Simulation summary

## La4NiGa6Al6 (Im-3m)
a learned potential, quasi-harmonic to first order, on a structure that the potential relaxed and DFT didn't results
MLIP-predicted CLTE at T = 300 K, averaged over the three axes: 14.6 10⁻⁶/K
average linear CTE (300–1000 K, MLIP): 15.2 10⁻⁶/K
Grüneisen parameter γ at 300 K (MLIP): 1.71
αV KT (300 K, ML potential): 3.30 MPa/K
a-axis CTE at 300 K (MLIP): 14.6 10⁻⁶/K
αb (300 K, MLIP): 14.6 10⁻⁶/K

## Hg₂GeTe₄ (I4̄, No. 82), temperature: 600, bands: hse06, carriers: holes, doping: 19
phonons at Γ and the response to a field (r2SCAN+rVV10) results
total (electronic + ionic) dielectric constant passed to AMSET: 19.0
effective phonon energy for polar optical scattering: 12 meV

## Cu2ZnSnS4 (Pmn21)
hybrid DFT (HSE06) results
V/N: 20.2 Å³/atom
measured: Cu2ZnSnS4 (I-4): volume = 20.02 Å³/atom (293 K, diffraction)

## K₂WOF₆ (Cm, No. 8)
r2SCAN+U+rVV10 results
V/N: 18.0 Å³/atom

## Al₂Ta₆O₁₁ (P3̄m1, No. 164)
DFT (r2SCAN) results
shear modulus: 108 GPa
Young's modulus: 280 GPa

## ZnAl₃SiN₅ (Cm, No. 8)
DFT (r2SCAN) results
V/N: 10.4 Å³/atom

## divanadium nitride (P4₂/mnm, No. 136)
DFT (r2SCAN) results
⟨ε2^inter⟩ (λ = 800–2500 nm): 44.9
mean absorption cross section per unit volume of a small sphere in water at wavelengths from 700 to 1350 nm: 3.4 μm² per μm³
mean absorption cross section per unit volume of a small sphere in water at wavelengths from 400 to 700 nm: 14.4 μm² per μm³

## phosphorus trifluoride (Pna2₁, No. 33)
r2SCAN+rVV10 results
enthalpy of formation: -2.51 eV/atom

## Ca₂ZrTiO₆ (P2₁/c, No. 14)
DFT (r2SCAN) results
V/N: 12.0 Å³/atom

## Cs₂PtIr₂Te₆ (P3̄1m, No. 162)
hybrid DFT (HSE06) results
computed band gap: 1.19 eV

## Ba₃Cu₂₆O₁₆ (R32, No. 155)
r2SCAN+U results
bulk modulus B: 65 GPa

## Pt₃Hf₄SnS₁₆ (R3̄m, No. 166)
r2SCAN+rVV10 results
bulk modulus B: 41 GPa

## Fe₃Al₂Si₃ (P1̄, No. 2), temperature: 300
Boltzmann equation in PET-MAD, on a structure that the potential relaxed and DFT didn't results
orientationally averaged κph at T = 300 K from the BTE with MLIP force constants: 9.81 W/(m K)
κL along the highest-κL direction (BTE, MLIP, 300 K): 10.81 W/(m K)
min. principal κL (300 K, BTE, MLIP): 8.84 W/(m K)
MLIP-based Boltzmann-transport lattice thermal conductivity anisotropy (highest/lowest direction) at 300 K: 1.22
mean lattice contribution to the thermal conductivity at 300 K with all elements monoisotopic (Boltzmann equation, machine-learnt potential): 9.89 W/(m K)
mean relative phonon linewidth at 300 K (BTE, machine-learning potential): 0.85 %

## GaCrF₆ (P312, No. 149)
r2SCAN+U results
remark: the magnetic order is undecided
net spin moment: 0.38 μB per atom

## LiCu₂TaTe₄ (P4̄2m, No. 111)
r2SCAN+rVV10 results
bulk modulus B: 23 GPa

## RaFe₂As₂ (I4/mmm, No. 139)
DFT (r2SCAN) results
net spin moment: 0.00 μB per atom